Simulation summary

monoclinic Sr<sub>2</sub>CrNbO<sub>6</sub> (C2/m), [010] axis strained by +3%, remaining dimensions unchanged by HSE06 (remark: not the ground state) => computed energy band gap 3.4 eV; vs experiment: unstrained Sr2CrNbO6 (Fm-3m): band gap = 2.36 eV (diffuse reflectance)
tetragonal IrAsO<sub>4</sub> (I4<sub>1</sub>md) by vdW-DF-C09 => computed energy band gap 0.0 eV
rhombohedral KTaF<sub>6</sub> (R-3) by DD-PBE0 => computed energy band gap 13.8 eV
monoclinic Ba<sub>2</sub>Cu<sub>3</sub>Ag (Cm) by HSEsol => computed energy band gap 0.0 eV
orthorhombic Al<sub>5</sub>P<sub>4</sub>As (Imm2), 4 GPa by DD-r2SCANH => computed energy band gap 2.2 eV
orthorhombic GdPdZn<sub>2</sub>Al (Imm2) by r²SCAN => computed energy band gap 0.0 eV
tetragonal Mg<sub>2</sub>SeTe (P4/mmm) by HISS+SOC => computed energy band gap 1.5 eV
tetragonal HfZr<sub>3</sub>Hg<sub>2</sub> (P4mm) by HSE06 => computed energy band gap 0.0 eV
monoclinic La<sub>4</sub>AlGa<sub>3</sub> (Cm), biaxial ε<sub>∥</sub> = -2%, (001) plane by HSE06 => computed energy band gap 0.0 eV
KPt2P2 (I4/mmm) by r2SCAN+SOC => computed energy band gap 0.0 eV
tetragonal Sc<sub>4</sub>HfCu (P4/mmm), with the lattice vectors of Sc<sub>4</sub>HfAg by vdW-DF2 => computed energy band gap 0.0 eV
Ba3Bi2Se6 (R-3m), on the lattice of Sr3Bi2Se6 by HSE06 => computed energy band gap 1.1 eV
monoclinic AcInSe<sub>2</sub> (P2<sub>1</sub>/m), with the lattice vectors of AcInTe<sub>2</sub> by HSE06 => computed energy band gap 1.9 eV
hexagonal NaAgLiSb (P6<sub>3</sub>mc), biaxial ε<sub>∥</sub> = +1%, (0001) plane by SCAN => computed energy band gap 0.0 eV
cubic HfNH (F-43m) by TASK => computed energy band gap 2.9 eV
tetragonal Hf<sub>4</sub>IrAu (P4/mmm), uniaxially strained by +3% along [001] by HSE06 => computed energy band gap 0.0 eV
orthorhombic Ga<sub>4</sub>PAsSb<sub>2</sub> (Amm2) by mBJ => computed energy band gap 0.8 eV
Ti3C2Ge (P63/mmc), +1.6% biaxial strain in the (0001) plane, other dimensions held by r2SCAN+SOC => computed energy band gap 0.0 eV; vs experiment: unstrained Ti3C2Ge (MAX phase, P63/mmc): band gap = 0 eV (a metal, no gap)
orthorhombic Ag<sub>2</sub>ScF<sub>5</sub> (Immm), with the lattice vectors of Ag<sub>2</sub>AlF<sub>5</sub> by LDA => computed energy band gap 1.2 eV
In2P2S2Te5Se (P1), +0.5% uniaxial strain along [010] by DD-RSH-CAM => computed energy band gap 1.5 eV
antiperovskite Mg<sub>3</sub>NSb by PBEsol0 => computed energy band gap 2.1 eV; vs experiment: Mg3NSb (Pm-3m): smallest direct gap = 1.3 eV (film, 295 K, optical absorption onset)
trigonal MgSc<sub>2</sub>GeO<sub>6</sub> (P-3m1) by HSE06 => computed energy band gap 0.9 eV
ZnFeP2O7 (P1) by r2SCANh => computed energy band gap 3.0 eV
F6 Pt1 Zn1 (R-3, no. 148), constrained to the PtHgF6 lattice by r²SCAN => computed energy band gap 2.3 eV
monoclinic VW<sub>2</sub>N<sub>3</sub> (Cm) by HISS+SOC => computed energy band gap 0.0 eV
monoclinic Zn<sub>2</sub>Si<sub>2</sub>PAs<sub>3</sub> (C2) by PBEsol+SOC => computed energy band gap 1.0 eV
CaSbN (P21/m) by HSE12+SOC => computed energy band gap 0.0 eV
HgZnSe2 (Pmn21) by GW (G₀W₀@r2SCAN) => computed energy band gap 0.7 eV
cubic Si<sub>4</sub>C<sub>3</sub>Ge (P-43m), biaxial ε<sub>∥</sub> = -0.5%, (001) plane by HSE06 => computed energy band gap 0.0 eV
Ag2SiS3 (Cc), -2% uniaxial strain along [010] by HSE06 => computed energy band gap 2.5 eV
CoPt2Al4 (R-3m), +1.2% biaxial strain in the (0001) plane by HSE06 => computed energy band gap 0.0 eV
rhombohedral PbMgS<sub>2</sub> (R-3m) by PBEsol0 => computed energy band gap 1.9 eV